Within r²SCAN, with HSE06's ε∞, orthorhombic GdScO3 is found to have a total (electronic + ionic) dielectric constant of 25.7. As measured, it has a static permittivity of 23.8 (capacitance at room temperature).